* ordered MoS₀.₅Se₀.₅Te (Pm, No. 6): rVV10 cell volume per atom 23.4 Å3/atom
* CaTl₂Br₄ (C2/m, No. 12): rVV10 (remark: doubtful: it includes the strain energy of another functional's geometry) formation energy from the elements -1.60 eV/atom
* In2PbF4 (I4/mmm): r²SCAN+rVV10 electron band mass 0.29 m_e
* wurtzite-derived Zn₂PN₃, +2% axial strain along [100] at fixed cross-section: DD-RSH-CAM theoretical minimum direct band gap 5.587 eV
* PdNi₂Ga (P4/mmm, No. 123): rMS-RPBEl formation energy from the elements -0.35 eV/atom
* Mg₅ZnO₆ (P4/mmm, No. 123): MACE-MPA-0 (machine-learned potential) cell volume per atom 9.7 Å3/atom
* InHCl (I4/mmm, No. 139), external pressure of 6 GPa: DFT (LDA) cell volume per atom 17.0 Å3/atom
* ZrRu₂Ge (Fm3̄m, No. 225): PET-OMAD-S (machine-learned potential) cell volume per atom 15.0 Å3/atom
* ZnO (zinc(II) oxide), shear strain of +1.5% between the [11̄00] and [112̄0] directions: mTASK theoretical minimum direct band gap 2.113 eV; vs experiment: unstrained ZnO (P63mc): band gap 3.35 eV (300 K)
* BaHfAs₂O₈ (P3̄, No. 147): DFT-r2SCAN theoretical minimum direct band gap 4.970 eV
* Cu₃Te₂ (P4mm, No. 99): optB88-vdW electronic density of states near the Fermi level (within about 0.2 eV) 0.471 states/eV per atom
* ZrNb₂Mo₃ (P4/mmm, No. 123): DFT-HSE06 electronic density of states near the Fermi level (within about 0.2 eV) 0.884 states/eV per atom
* ScGa (P21/m): PET-OMat-S (machine-learned potential) cell volume per atom 20.2 Å3/atom; vs experiment: ScGa (Cmcm): volume 19.98 Å³/atom (diffraction)
* Ir4RhAl5 (P4/m): DFT-r2SCAN formation energy from the elements -1.07 eV/atom
* TiTaCu (P4/nmm, No. 129): EAM (force field) cell volume per atom 16.2 Å3/atom
* MnNiF₆ (R3̄, No. 148): revPBE0 theoretical bandgap energy 4.58 eV
* ZnLa2VO6 (R-3): PET-OMat-S (machine-learned potential) (remark: without LO-TO splitting) highest-frequency Γ mode without LO–TO splitting 663 1/cm
* In3Al2As2Bi3 (Imm2): PET-OMAD-S+D3(BJ) (machine-learned potential) shear modulus (VRH average) 18.67 GPa, Young's modulus (Voigt–Reuss–Hill average) 49.62 GPa, Poisson's ratio (Hill) 0.329, vL (polycrystal) 3.374 km/s, isotropic aggregate VS 1.703 km/s, θD from the mean sound velocity 182.3 K
* PdIn (P6₃/mmc, No. 194): MS2 (remark: doubtful: it includes the strain energy of another functional's geometry) formation energy from the elements -0.44 eV/atom; vs experiment: PdIn (Pm-3m): formation enthalpy -122.8 kJ/mol (powder, 320 K, liquid-tin solution calorimetry)
* PbGe₂Si₅ (P3m1, No. 156): DFT (LDA) second-order elastic constant C33 160.7 GPa, second-order elastic constant C44 37.97 GPa, Poisson's ratio (Hill) 0.274, vL (polycrystal) 5.317 km/s, isotropic aggregate VS 2.968 km/s, θD from the mean sound velocity 352.1 K
* HfSn₂ (Cmcm, No. 63): optPBE-vdW electronic density of states near the Fermi level (within about 0.2 eV) 0.391 states/eV per atom
* SrCa₂NSb (P4/mmm, No. 123): DFT-PBEsol second-order elastic constant C33 126.6 GPa, second-order elastic constant C44 42.18 GPa, Poisson's ratio (Hill) 0.174, vL (polycrystal) 5.373 km/s, isotropic aggregate VS 3.376 km/s, θD from the mean sound velocity 384.4 K
* ordered NbAs₀.₁₂₅P₀.₈₇₅ (Cmm2, No. 35), -0.8% isotropic strain within the (010) plane: DFT-PBEsol lowest zone-centre optic mode frequency (negative when imaginary) 94.25 1/cm
* KAgZn₃O₄ (Cm, No. 8), +0.8% isotropic strain within the (010) plane: DFT-PBEsol strain energy 0.800 meV per atom, average of the two in-plane principal stresses (tension taken as positive) 1.196 GPa